| Crystal | Symmetry | Functional | Result | lab value |
|---|---|---|---|---|
| monoclinic Ni$_{8}$P$_{2}$S | C2/m, #12 | DFT (r2SCAN) | reflectance (450 nm) 48 %; reflectance (550 nm) 56 %; reflectance (633 nm) 58 %; reflectance (650 nm) 58 % | - |
| orthorhombic Ti$_{4}$VRu$_{3}$ | Pmmm, #47 | DFT (r2SCAN) | bulk modulus 196 GPa | - |
| La4Te2S3 | Cmce | r2SCAN+rVV10 | formation energy -2.19 eV/atom | - |
| Y4PTeS2 | P2/m | DFT (r2SCAN) | band centre from the Fermi level (filled shells, Te 5p) -4.33 eV; electrons per atom (filled shells, S 3p) 4.7; band centre from the Fermi level (filled shells, S 3p) -5.28 eV | - |
| ZrRh5As | P4/mmm | DFT (r2SCAN) | electrons per atom (filled shells, Zr 4d) 2.9; band centre from the Fermi level (filled shells, Zr 4d) -2.66 eV; electrons per atom (filled shells, Rh 4d) 8.2; band centre from the Fermi level (filled shells, Rh 4d) -2.48 eV; electrons per atom (filled shells, As 4s) 1.5; band centre from the Fermi level (filled shells, As 4s) -12.50 eV | - |
| rock-salt EuO | - | DFT (r2SCAN) | volume 16.1 Å³/atom | volume 17.01 Å³/atom (diffraction) |
| tetragonal Y$_{4}$IrZn$_{3}$ | P4/mmm, #123 | DFT (r2SCAN) | width of hyperbolic range 0.00 eV; mean interband ε2 from 800 to 2500 nm 20 | - |
| tetragonal Sc$_{2}$RuAg$_{3}$ | P4/mmm, #123 | DFT (r2SCAN) | formation energy -0.36 eV/atom | - |
| monoclinic Ca$_{4}$Au$_{5}$Sn$_{3}$ | Cm, #8 | DFT (r2SCAN) | mean Bader basin volume (Ca) 14.2 Å³; mean Bader basin volume (Au) 29.1 Å³; mean Bader basin volume (Sn) 27.4 Å³ | - |
| orthorhombic NpMoO$_{4}$ | Cmmm, #65 | r2SCAN+U | formation energy -2.69 eV/atom | - |
| MgZnSeS | P3m1 | DFT (r2SCAN) | mean Bader basin volume (Mg) 6.4 Å³; mean Bader basin volume (Zn) 14.3 Å³; mean Bader basin volume (Se) 34.7 Å³; mean Bader basin volume (S) 35.8 Å³ | - |
| orthorhombic Ta$_{2}$Nb$_{5}$Ru | Pbam, #55 | DFT (r2SCAN) | mean Bader charge (Ta) 0.19 e; mean Bader charge (Nb) 0.20 e; mean Bader charge (Ru) -1.35 e | - |
| orthorhombic Sr$_{3}$Pd$_{2}$In$_{9}$ | Immm, #71 | DFT (r2SCAN) | colour CIELAB (L*) 81; colour CIELAB (a*) 2; colour CIELAB (b*) 1; colour CIELAB (C*) 2 | - |
| orthorhombic PuNiIr | Imma, #74 | DFT (r2SCAN) | formation energy -0.55 eV/atom | - |
| monoclinic InSnBr$_{2}$F | P2$_{1}$/m, #11 | r2SCAN+rVV10 | volume 27.4 Å³/atom | - |
| monoclinic Rb$_{3}$Tl$_{2}$Br$_{5}$ | C2/m, #12 | r2SCAN+rVV10 | mean Bader charge (Rb) 0.83 e; mean Bader charge (Tl) 0.67 e; mean Bader charge (Br) -0.77 e | - |